{"formula": "Ho-Zn-In compound Ho₅ZnIn₄", "sg": "P4/mmm, no. 123", "case": "(112) slab", "xc": "DFT (r2SCAN)", "workfunction [eV]": 3.71}
{"formula": "Ba1 In2 S2 Te2", "sg": "Cccm, no. 66", "xc": "r2SCAN+rVV10", "self-trapped hole level depth [eV]": 0.35, "energy gain upon hole self-trapping [eV]": 0.025}
{"formula": "Y3InO", "sg": "Pm-3m", "case": "face: (1 0 0)", "xc": "DFT (r2SCAN)", "weighted surface energy of the Wulff shape [J/m2]": 1.07, "surface area fraction of the dominant form on the equilibrium crystal shape [%]": 37, "flatness of the Wulff polyhedron": 1, "elongation of the equilibrium crystal habit": 1, "sphericity of the Wulff shape": 0.95, "E_f of a 5 nm nanoparticle [eV/atom]": -1.390}
{"formula": "dipotassium dimolybdate", "sg": "P-1, no. 2", "xc": "hybrid DFT (HSE06)", "volume [Å³ per atom]": 16.5, "measured": "volume = 15.79 Å³/atom (diffraction)"}
{"formula": "Al1 As1 Se3", "sg": "Cmc2₁, no. 36", "xc": "r2SCAN+rVV10", "volume [Å³ per atom]": 24.6}
{"formula": "Ag1 N40 Si29", "sg": "P1, no. 1", "xc": "HSEsol", "density [g/cm^3]": 3.39, "signed distance to the hull of all other phases (positive above) [meV per atom]": 119}
{"formula": "titanium(II) sulfide", "sg": "P-6m2, no. 187", "xc": "DFT (LDA)", "density [g/cm^3]": 4.75, "signed distance to the hull of all other phases (positive above) [meV per atom]": -172, "density of states at the Fermi level [per eV per atom]": 0.16, "measured": "TiS (P63/mmc): density = 4.46 g/cm³"}
{"formula": "monoclinic cobalt monogermanide", "sg": "C2/m, no. 12", "case": "compare: structure", "xc": "RPBE", "V_RPBE [Å³ per atom]": 13.70, "RPBE enthalpy of formation ΔHf at 0 K [eV/atom]": -0.157}
{"formula": "NdAgSn", "sg": "P63mc", "xc": "r2SCAN+rVV10", "formation enthalpy [eV/atom]": -0.71}
{"formula": "β-tellurium(VI) oxide", "xc": "DFT (r2SCAN)", "net magnetization [μ_B/atom]": 0.00}
{"formula": "TmNiSb", "sg": "F-43m", "xc": "hybrid DFT (HSE06)", "remark": "4f levels left out", "calculated direct band gap [eV]": 1.52, "calculated Eg^SOC [eV]": 0.39, "measured": "band gap = 0.26 eV (polycrystal, 97% dense, Arrhenius fit of the intrinsic resistivity above 750 K)"}
{"formula": "vanadium gallium nitride (V₃GaN)", "sg": "Cmcm, no. 63", "case": "neutral N vacancy", "xc": "DFT (r2SCAN)", "vacancy-induced change in total magnetic moment [μB]": 0.00}
{"formula": "ordered ZnSiSb₀.₅As₁.₅", "sg": "C2, no. 5", "case": "C atom occupying an As lattice site", "xc": "the study of a defect (r2SCAN, against HSE06's band edges)", "formation energy of the defect with the Fermi level at mid-gap, under growth conditions that favour it [eV]": 1.70}
{"formula": "Li-Pd compound Li₃Pd", "sg": "Fm-3m, no. 225", "xc": "DFT (r2SCAN)", "formation enthalpy [eV/atom]": -0.26}
{"formula": "V-Cr-Ir compound VCrIr₂", "sg": "P4/mmm, no. 123", "case": "(111) slab", "xc": "DFT (r2SCAN)", "remark": "on (111), O next to Cr and V, H to Cr, Ir and V", "DFT-r2SCAN energy of side-by-side H₂O dissociation products [eV]": -1.91}
{"formula": "V-Cu compound V₃Cu₂", "sg": "I4/mmm, no. 139", "xc": "DFT (r2SCAN)", "volume [Å³ per atom]": 12.8}
{"formula": "ordered RuSe₀.₅S₁.₅", "sg": "P2₁, no. 4", "case": "Bi atom occupying a Ru lattice site", "xc": "r2SCAN, against HSE06's band edges", "depth of the defect's deepest level from the nearer band edge [eV]": 0.72}
{"formula": "Sr-Cu-Ga compound SrCuGa", "sg": "P2₁3, no. 198", "xc": "r2SCAN+rVV10", "net magnetization [μ_B/atom]": 0.00}
{"formula": "Y-Rh-Al compound Y₂Rh₃Al", "sg": "R-3m, no. 166", "xc": "r2SCAN+rVV10", "formation enthalpy [eV/atom]": -0.94}
{"formula": "HfZrO4", "sg": "P-4m2", "xc": "DFT (r2SCAN)", "B0 [GPa]": 195}
{"formula": "silver mercury aluminum selenide (AgHg₂AlSe₄)", "sg": "I-42m, no. 121", "xc": "r2SCAN+rVV10", "B0 [GPa]": 56}
{"formula": "B1 hafnium monocarbide", "case": "spin-unpolarized", "xc": "DFT (r2SCAN)", "volume [Å³ per atom]": 12.5}
{"formula": "PrIrCl", "sg": "R-3m", "xc": "r2SCAN+D4", "modulus of rigidity (G) [GPa]": 20, "Young modulus [GPa]": 51}
{"formula": "mcbirneyite (copper(II) orthovanadate)", "case": "(001) slab", "xc": "r2SCAN+U+rVV10", "ionization energy [eV]": 7.27}